DFT results

LDA predicts that MgCdZn2S4 [P-42m, #111] (ε_biax = +2% in the (001) plane) has a cell volume per atom of 20.9 A^3/atom.
PET-OMAD-S (machine-learned potential) predicts that Y2CuGa [Fm-3m, #225] has a cell volume per atom of 21.2 A^3/atom.
EAM (force field) gives Pd3Au [I4/mmm, #139] (ε_biax = -1.5% in the (100) plane) a cell volume per atom of 15.2 A^3/atom.
HISS predicts that TaMo5 [Cmmm, #65] has a cell volume per atom of 15.7 A^3/atom.
PBEsol gives Si5C3Ge2 [I-4m2, #119] (ε_biax = +0.8% in the (001) plane) a cell volume per atom of 13.9 A^3/atom.
PET-MAD-S 1.6 (machine-learned potential) predicts that VIr2Zn [P4/mmm, #123] (4 GPa) has a cell volume per atom of 13.5 A^3/atom.
MS-B86bl gives V2Mn [I4/mmm, #139] (ε_biax = -1% in the (110) plane) a cell volume per atom of 12.0 A^3/atom.
CHGNet 0.3.0 (machine-learned potential) predicts that AuAg2 [C2/m] (-0.75% biaxial strain in the (001) plane) has a cell volume per atom of 17.9 A^3/atom.
PBEsol+D3(BJ) predicts that SbBr3 [P-1, #2] (remark: doubtful) has a cell volume per atom of 29.7 A^3/atom. In the lab, SbBr3 (P212121) shows a volume of 34.39 Å³/atom (diffraction).
HSE06 gives CsPbCO3F [P-6m2, #187] (ε_biax = +0.5% in the (0001) plane) a cell volume per atom of 18.5 A^3/atom. In experiments on unstrained CsPbCO3F (P-6m2), the volume is 18.35 Å³/atom (293 K, diffraction).
r2SCAN+SOC predicts that Ta3Nb4 [I4/mmm] (-2.4% biaxial strain in the (001) plane) has a cell volume per atom of 17.7 A^3/atom.
PBEsol gives InGaAl2P3As [Cm, #8] a cell volume per atom of 22.1 A^3/atom.
r2SCAN predicts that B3N2P [P3m1, #156] has a cell volume per atom of 7.7 A^3/atom.
r2SCAN predicts that ordered Mg0.2Cd0.8S [I-4m2, #119] has a cell volume per atom of 24.8 A^3/atom.
PET-MAD-S 1.6 (machine-learned potential) predicts that ZnCuAl [Ama2] (remark: doubtful: it relaxed to a cell whose proportions differ from the given one's by over 8%) has a cell volume per atom of 13.4 A^3/atom.
r2SCAN gives ZnSnP2 [P-4m2, #115] (4 GPa) a cell volume per atom of 21.5 A^3/atom.
r2SCAN gives BeZn4SeTe4 [Imm2, #44] (ε_biax = -0.75% in the (001) plane) a cell volume per atom of 25.9 A^3/atom.
PBEsol predicts that Cu2MnSiSe4 [I-42m] (+1.6% biaxial strain in the (001) plane) has a cell volume per atom of 21.2 A^3/atom.
HSE06 gives Sb2Al3P5 [I-4m2] (at 3 GPa) a cell volume per atom of 22.4 A^3/atom.
MACE-MPA-0 (machine-learned potential) gives Gd3GaO [Pm-3m, #221] (-2.4% [001] uniaxial strain) (remark: not the ground state) a cell volume per atom of 21.8 A^3/atom.
r2SCAN predicts that In3NbO4 [Imm2, #44] has a cell volume per atom of 18.9 A^3/atom.
PBEsol predicts that FrPbF3 [R3c, #161] has a cell volume per atom of 22.3 A^3/atom.
PBEsol predicts that LaAu4In [F-43m, #216] has a cell volume per atom of 20.6 A^3/atom.
rev-vdW-DF2 gives SrHgIn2Ge [I4mm, #107] a cell volume per atom of 27.7 A^3/atom.